Formula	Space group	Case	Theory	Cell volume per atom [Å³/atom]	experiment
corundum-type Nb$_2$Co$_4$O$_9$	-	-	PBE+U	11.2	volume 10.96 Å³/atom (diffraction)
Rb2AuInI6	Fm-3m	-	LDA	38.4	-
C11b Cr2Al	I4/mmm	-	PBEsol	12.2	-
ordered SnS$_{1.5}$Se$_{0.5}$	P3m1	biaxial ε$_∥$ = +0.5%, (0001) plane	PET-MAD-S 1.6+D3(BJ) (machine-learned potential)	23.8	-